Simulation summary

r2SCAN+rVV10 run on orthorhombic ordered Sr0.75Ca0.25O in No. 65 finished: formation energy = -3.08 eV per atom
DFT-PBE run on orthorhombic BaCuF4 in No. 36 finished: largest atomic moment = 0.68 μB, magnetisation = 0.00 T, size of the spin polarisation at Fermi level = 0.0 %, lead of parallel spins over the best other order = -2 meV per magnetic atom
DFT-r2SCAN run on ZrAl3C3 in R3m finished: density = 4.21 g/cm³, energy above competing phases = 68 meV/atom, cohesive energy = 6.01 eV/atom, states at Fermi level = 0.15 per eV per atom
r2SCAN+rVV10 run on monoclinic UTe2I2 in No. 12 finished: largest atomic moment = 2.19 μB, magnetisation = 0.00 T, lead of parallel spins over the best other order = -5 meV per magnetic atom
r2SCAN+U run on Sr4FeRuO8 in Cmmm finished: net magnetic moment = 0.00 μB per atom
r2SCAN+rVV10 run on trigonal Ba3Cd2Sb2Te2 in No. 164 finished: formation energy = -1.28 eV per atom
DFT-HSE06 run on tetragonal BeInAlS4 in No. 82 finished: calculated least direct gap = 3.66 eV, density = 3.20 g/cm³, energy above competing phases = 35 meV/atom
r2SCAN+rVV10 run on monoclinic BiOsSe in No. 14 finished: density = 12.52 g/cm³, energy above competing phases = 199 meV/atom, cohesive energy = 4.66 eV/atom [expt.: density 12.54 g/cm³ (arsenopyrite type, 298 K, X-ray density)]
DFT-HSE06 run on orthorhombic RbTeF5 in No. 46 finished: calculated band gap = 6.80 eV
DFT-r2SCAN run on orthorhombic SrUO4 finished: volume = 14.9 Å³ per atom
r2SCAN+rVV10 run on rock-salt SnSb in No. 225 finished: volume = 28.5 Å³ per atom [expt.: volume 28.79 Å³/atom (diffraction)]
DFT-HSE06 run on α-NaS finished: formation energy = -0.92 eV per atom [expt.: formation enthalpy -397 kJ/mol for Na2S2 (298 K)]
DFT-PBE run on hexagonal Zr6NiTe2 in No. 189 finished: net magnetic moment = 0.00 μB per atom
DFT-PBE run on Cs4IBr3 in Pm-3m finished: density = 3.50 g/cm³, energy above competing phases = 11 meV/atom, cohesive energy = 2.78 eV/atom
DFT-r2SCAN run on tetragonal LaCrN2 in No. 129 finished: volume = 13.6 Å³ per atom
r2SCAN+U run on monoclinic MnVCl6 in No. 5 finished: volume = 25.1 Å³ per atom
DFT-r2SCAN run on cubic NiSi2 in No. 225 finished: shear modulus = 58 GPa, Young's modulus = 156 GPa
r2SCAN+rVV10 run on orthorhombic TlAl3Te5 in No. 24 finished: calculated least direct gap = 1.72 eV
DFT-r2SCAN run on orthorhombic Ba2CuF6 in No. 64 finished: density = 5.51 g/cm³, energy above competing phases = -15 meV/atom, cohesive energy = 4.91 eV/atom
DFT-r2SCAN run on triclinic NiZr2NbTe6 in No. 2 finished: formation energy = -0.80 eV per atom
DFT-r2SCAN run on cubic Mn2CoPd in No. 225 finished: largest atomic moment = 3.70 μB, magnetisation = 2.01 T, size of the spin polarisation at Fermi level = 2 %, lead of parallel spins over the best other order = 87 meV per magnetic atom
DFT-HSE06 run on rhombohedral Sb2Te2Se in No. 166 finished: calculated least direct gap = 0.15 eV [expt.: Sb2Te2Se (alloy, R-3m): band gap 0.42 eV (98 K, FTIR)]
r2SCAN+rVV10 run on triclinic Mg5(OH)10·18H2O in No. 1 finished: net magnetic moment = 0.00 μB per atom
DFT-r2SCAN run on ZrCoGa in P-62m finished: largest atomic moment = 0.98 μB, magnetisation = 0.07 T, size of the spin polarisation at Fermi level = 6 %, lead of parallel spins over the best other order = -27.3 meV per magnetic atom
DFT-PBE run on hexagonal Cs2O in No. 189 finished: net magnetic moment = 0.00 μB per atom
DFT-r2SCAN run on RbMn3O6 in C2/m finished: formation energy = -2.07 eV per atom
DFT-r2SCAN run on monoclinic Cu7Mn3O10 in No. 12 finished: net magnetic moment = 0.43 μB per atom
r2SCAN linear response run on NaFeCrO5 in C2/c, transition: Néel finished: mean-field Néel temperature by linear response = 943 K, Curie-Weiss temperature by linear response = -885 K, magnon bandwidth by linear response = 112 meV, magnon speed by linear response = 57.1 km/s
DFT-HSE06 run on BaSc2OF6 in Cmmm finished: calculated least direct gap = 6.42 eV
DFT-PBE run on orthorhombic LiLa4AuO8 in No. 65 finished: net magnetic moment = 0.00 μB per atom
evGW0 run on tetragonal LiBeP in No. 129 finished: calculated band gap = 2.15 eV
r2SCAN+rVV10 run on VOF in Cmmm (remark: the magnetic order is undecided) finished: net magnetic moment = 0.67 μB per atom